platinum digermanide (P6/mmm, #191) by r²SCAN → N(E) within ~0.2 eV of E$_{F}$ 0.662 states/eV per atom, average v$_{F}$ 6.360 10⁵ m/s, relative energy E$_{rel}$ (reference: Pnnm structure) 733.5 meV atom⁻¹
AuLi5Cl6 (R3), -1.2% uniaxial strain along [0001] by PET-OMat-S (machine-learned potential) → mean atomic volume 22 Å³ per atom
CdInAlSe$_{4}$, 2D form by PBE+D3(BJ) → calculated band-gap energy 0.4 eV
Ba$_{2}$ZrTiO$_{6}$ (P4mm, #99), +1% strain applied along the [100] axis by LDA → lowest zone-center optical phonon frequency (negative if imaginary) 90.14 1/cm
Sr2HfNbO6 (I4/m), -2.25% biaxial strain in the (100) plane by PBE → N(E) within ~0.2 eV of E$_{F}$ 0.237 states/eV per atom
PbFCl-type SrFCl by LDA → mean atomic volume 18 Å³ per atom [observed: volume 19.74 Å³/atom (diffraction)]
InGaAlP3 (Imm2) by r²SCAN+D3(BJ) (remark: doubtful) → electron effective mass 0.37 m_0
Hg2Mg3S4Se (R3m), +2% biaxial strain in the (0001) plane by PBEsol → mean atomic volume 25 Å³ per atom
tungsten(IV) sulfide (P6$_{3}$/mmc, #194), (0001)-plane biaxial strain: -3%, cell clamped out of plane by PBE0 → calculated band-gap energy 2.1 eV [observed: unstrained WS2 (2H, P63/mmc): band gap 1.35 eV (single crystal, 300 K, indirect, optical absorption)]
rock-salt barium monosulfide (Fm-3m, #225), +2% strain applied along the [001] axis by GW (G0W0@PBE) → calculated band-gap energy 3.4 eV [observed: unstrained BaS (Fm-3m): band gap 4.0 eV]
Mn2HgSeTe2 (P3m1), on the lattice of Zn2HgSeTe2 by PBEsol → total magnetic moment per atom 1.6 μ_B/atom
LaYNi2O6 (P4/mmm) by PBE → mean atomic volume 11 Å³ per atom
Al$_{4}$P$_{2}$AsSb (Pmm2, #25), -1.5% strain applied along the [001] axis by PBEsol → energy relative to the unstrained structure 1.135 meV atom⁻¹, tension-positive uniaxial stress -1.012 GPa
Ba2BiNbO6 (P4/mmm) by PBE → N(E) within ~0.2 eV of E$_{F}$ 0.119 states/eV per atom
Fe9CoPd2 (P4/mmm), +1.5% biaxial strain in the (001) plane, other dimensions held by EAM (force field) → energy relative to the unstrained structure 6.384 meV atom⁻¹, average in-plane stress (σ$_{xx}$ + σ$_{yy}$)/2 (tensile > 0) 5.461 GPa
CdSnSe$_{2}$ (P4mm, #99), constrained to the CdSnS$_{2}$ lattice by r²SCAN+rVV10 → mean nearest-neighbor separation 2.722 Å, mean bond length between the Se site and its 4 nearest neighbours 2.764 Å